We ran r2SCANh on alpha-Cl6W and found that its computed electronic band gap is 2.6 eV.

When GeMg2Se4 (Pnma) is measured, the band gap is 2.02 eV (orthorhombic, single crystal). We ran G₀W₀@r2SCAN on GeMg2Se4 (Pnma) (with r2SCAN cell and atomic positions) and found that its computed smallest valence-to-conduction band separation at the same k-point is 3.20 eV.

We ran LDA on LiCa3OsO6 (R-3c) and found that its ΔE_f is -2.6 eV/atom.

Experimentally, CLi2O3 (C2/c) has a volume of 9.74 Å³/atom (diffraction). When zabuyelite (CLi2O3) is calculated with r2SCAN, the average volume per atom is 10 Å3/atom.